First-principles data

## Al7As4Sb3 (R3, #146)
SevenNet-l3i5 (machine-learned potential) results
heat of formation: -0.33 eV/atom

## AsTe (Fm-3m, #225)
vdW-DF3-opt2 results
mean density of states in a window of roughly ±0.2 eV centred on EF: 0.521 states/eV per atom
Fermi velocity averaged over the Fermi surface: 15.27 10⁵ m/s

## CaTaNO2 (Imma, #74)
DFT-PBEsol results
calculated VBM–CBM gap: 0.49 eV
experimental value: CaTaNO2 (orthorhombic perovskite, Pnma): band gap 2.4 eV (powder, diffuse reflectance)

## Pt2In3 (P-3m1, #164), -2% uniaxial strain parallel to [11-20]
SevenNet-0 (machine-learned potential) results
strain energy: 1.539 meV atom⁻¹
σ_uniaxial (tensile > 0): -1.132 GPa